Computed values

- WO₃ [No. 221], biaxially strained by +0.8% in the (110) plane: WC calculated energy gap 0.40 eV [experiment: unstrained WO3 (phase not stated): band gap = 2.7 eV (indirect, approximate)]
- Cs₂Zn₃ZrF₁₂ [No. 166], biaxially strained by +2.4% in the (0001) plane: HSE06 calculated energy gap 6.04 eV
- Hf5CN4 [R-3m], -2.4% biaxial strain in the (0001) plane, other dimensions held: LDA calculated energy gap 0.00 eV
- RuNiSi4 [R-3m], at 2.5 GPa: vdW-DF calculated energy gap 0.00 eV
- SnPt₂S₃Se₃ [No. 156], +0.75% uniaxial strain parallel to [112̄0]: LDA calculated energy gap 0.24 eV
- LiCa₃MgB₃N₆ [No. 166]: r2SCAN calculated energy gap 2.62 eV
- ordered Na₀.₂₅Rb₀.₇₅H [No. 47], Pmmm site ordering: PBE calculated energy gap 2.39 eV
- HgSO₄ [No. 216], at 6 GPa: PBEsol calculated energy gap 2.18 eV [experiment: HgSO4 (Pmn21) at ambient pressure: band gap = 4.13 eV (298 K, UV-Vis-NIR transmittance)]
- trirutile Li₂TiF₆, biaxially strained by -4.5% in the (001) plane: HSE06 calculated energy gap 6.69 eV
- θ-TaN, +0.8% uniaxial strain parallel to [11̄00]: PBEsol calculated energy gap 0.00 eV [experiment: unstrained TaN (ε, hexagonal, P-62m): band gap = 0 eV (a metal, no gap)]
- ordered Ga₀.₅Al₀.₅N [No. 6], (100) plane strained biaxially by +1.5%, remaining dimensions unchanged: PBE calculated energy gap 1.57 eV
- Pb₂Si₃C₅ [No. 160], lattice fixed to that of Sn₂Si₃C₅: PBE calculated energy gap 0.22 eV
- cubic Cs₃Sb, -2.4% uniaxial strain parallel to [110]: PBEsol calculated energy gap 0.75 eV [experiment: unstrained Cs3Sb (DO3, Fm-3m): band gap = 1.6 eV]
- ordered In₀.₅Al₀.₅Bi [No. 25], lattice fixed to that of InAlSb₂: PBE calculated energy gap 0.00 eV
- ordered W₀.₇₅Mo₀.₂₅SSe [No. 8], biaxially strained by +1.6% in the (100) plane: LAK calculated energy gap 0.94 eV
- ordered LiTa₀.₅Nb₀.₅O₃ [No. 148], at 8 GPa: RPBE (remark: doubtful: the k-points may have missed a band edge, or a crossing of bands) calculated energy gap 3.10 eV
- RbAuO₂ [No. 63]: HSE06@PBE calculated energy gap 3.41 eV
- rock-salt VC, at 12 GPa: r2SCAN calculated energy gap 0.00 eV [experiment: VC (NaCl type, Fm-3m) at ambient pressure: band gap = 0 eV (a metal, no gap)]
- TiTaCo6 [P4/mmm], +1.2% uniaxial strain along [100]: PBE calculated energy gap 0.00 eV
- MgTiO₃ [No. 221]: GW (G₀W₀@PBEsol) calculated energy gap 2.69 eV [experiment: MgTiO3 (geikielite, R-3): band gap = 3.7 eV]
- Sc₃InAl₂N₆ [No. 8], (001) plane strained biaxially by +1.5%, remaining dimensions unchanged: PBEsol calculated energy gap 1.15 eV
- ScAlO₃ [No. 155], biaxially strained by +1.5% in the (112̄0) plane: PBEsol calculated energy gap 4.31 eV
- Cd₂SnMgO₄ [No. 25], biaxially strained by +0.8% in the (001) plane: PBE calculated energy gap 0.98 eV
- MoAs [I41md]: r2SCAN+rVV10 calculated energy gap 0.00 eV
- Cs6CdZnBr10 [I-42m]: HSE06@PBE calculated energy gap 4.42 eV
- ordered Mg₀.₂Zn₀.₈O [No. 8], (100) plane strained biaxially by -3.6%, remaining dimensions unchanged: PBE calculated energy gap 1.15 eV [experiment: Mg0.2Zn0.8O (alloy, wurtzite, P63mc): optical gap = 3.75 eV (film, 300 K, nominal composition, Mg fraction 0.1725 by EDX, Tauc plot of absorption)]
- Ge2SiN4 [I-42d]: HSE06@PBE calculated energy gap 3.94 eV
- CsCdI2Br [Pmmm]: HSE06 calculated energy gap 2.36 eV
- YLuO3 [P3m1], -3% biaxial strain in the (0001) plane: PBE0@PBE calculated energy gap 6.79 eV
- Sn4SSe2Te [Cm]: HSE06@PBE (remark: doubtful: the gap is so narrow that the bands may be crossed or inverted) calculated energy gap 0.14 eV
- ordered In₀.₅Al₀.₅P [No. 156], 17% unlike-species pairs, P3m1 ordering: PBEsol calculated energy gap 0.99 eV [experiment: In0.5Al0.5P (alloy, F-43m): smallest direct gap = 2.61 eV (film, 6e+17 carriers per cm³, p-type cladding layer in laser structure, photoreflectance)]
- CoAg [P63/mmc], spins alternating (0001) planes: PBE calculated energy gap 0.00 eV